MgTe (F-43m), -1.2% uniaxial strain along [110]
functional: LC-ωPBE
computed smallest direct gap: 7.823 eV
experiment: unstrained MgTe (F-43m): band gap 3.67 eV (2 K)